With SevenNet-l3i5 (machine-learned potential), we obtain for HfFe2BaO6 (space group R3, no. 146) a B_0 of 109 GPa.
Calculations on ScN (scandium(III) nitride) (space group F-43m, no. 216) (at the lattice parameters of InN) with PET-MAD-S 1.6 (machine-learned potential) yield a B_0 of 101 GPa. Measurements on ScN (Fm-3m) find a bulk modulus of 221 GPa (powder, synchrotron XRD in a diamond anvil cell to 53.9 GPa).
Calculations on Ga2IrLi (space group Fm-3m, no. 225) with PET-OMat-S (machine-learned potential) yield a B_0 of 124 GPa.
With SevenNet-l3i5 (machine-learned potential), we obtain for MoReO6 (space group P4mm, no. 99) (at the lattice parameters of WMoO6) a B_0 of 86 GPa.